{"formula": "NbCrSr₂O₆", "sg": "C2/m", "case": "at 4 GPa", "observed": "NbCrSr2O6 (Fm-3m) at ambient pressure: band gap = 2.36 eV (diffuse reflectance)", "xc": "WC", "remark": "not the ground state", "calculated band gap [eV]": 0.60}
{"formula": "SiC", "sg": "P-6m2", "observed": "SiC (4H, P63mc): band gap = 3.29 eV", "xc": "MS1", "calculated band gap [eV]": 2.08}